Simulation summary

crystal, symmetry, case, theory, remark, theoretical VBM–CBM gap [eV], lab value
CrPC, R-3m, -, r2SCAN+rVV10, -, 0.0, -
MgZnTe2, P3m1, -, DFT-PBEsol, -, 1.3, -
spinel CdIn2O4, -, +1% uniaxial strain along [110], DFT-PBE, -, 0.9, -
KCuCl2, P4/mmm, -, WC, doubtful: the gap is so narrow that the bands may be crossed or inverted, 0.1, -
Sb2Se2Te, R-3m, "+2% biaxial strain in the (0001) plane, other dimensions held", DFT-HSE06, -, 0.5, -
Fe4PtNi2, R-3m, on the lattice of Fe4CoNi2, WC, -, 0.0, -
PtBi2, I4/mmm, -1% biaxial strain in the (001) plane, DFT (LDA), -, 0.0, "unstrained PtBi2 (Pa-3): band gap 0 eV (a metal, no gap)"
PbSnAsF, Amm2, on the lattice of PbSnPF, SCAN, -, 0.0, -
TiC, F-43m, on the lattice of SnC, DFT (LDA), -, 0.5, -
PtPdSi2, P21/m, "-1.5% uniaxial strain along [100], other dimensions held", PW91, -, 0.0, -
Pt2Pd2GeSi3, Pm, -2.4% biaxial strain in the (001) plane, DFT-PBEsol, -, 0.0, -
ZnBe2N2, P-3m1, -, WC, -, 3.2, -
ZrSi4C5, R3m, -, GFN1-xTB (tight binding), -, 0.9, -
Pd2MnNiO4, C2/m, on the lattice of Pd2CoNiO4, DFT-HSE06, -, 0.0, -
LuF3, P-3m1, -2.4% uniaxial strain along [0001], GW (G₀W₀@PBE), doubtful, 7.2, -
Pt3PdGeSi3, Pm, "-1.5% biaxial strain in the (100) plane, other dimensions held", DFT-PBEsol, -, 0.0, -
Ga2ScBN4, P3m1, on the lattice of Ga2AlBN4, optB88-vdW, -, 1.9, -
Pb3VMnO8, R3m, -, LDA+U, -, 1.2, -
Ga4NPAs2, R3m, on the lattice of Al4NPAs2, DFT-r2SCAN, -, 0.0, -
HfSSe, P3m1, -, DFT-r2SCAN, -, 0.9, -
YCu4Al8, I4/mmm, +1% biaxial strain in the (100) plane, DFT-PBE, -, 0.0, -
B3 LiCl, -, -, B3LYP, -, 7.8, "LiCl (Fm-3m): band gap 9.5 eV (approximate, exciton absorption not clearly separated, optical absorption)"
WMoS4, P-6m2, -2% uniaxial strain along [11-20], GFN1-xTB (tight binding), doubtful: it relaxed to a cell whose proportions differ from the given one's by over 8%, 1.1, "unstrained WMoS4 (alloy, P63/mmc): band gap 1.4 eV (photoluminescence at ambient conditions)"
In8AsPSb6, Imm2, +1.5% uniaxial strain along [100], DFT-r2SCAN, doubtful: the gap is so narrow that the bands may be crossed or inverted, 0.1, -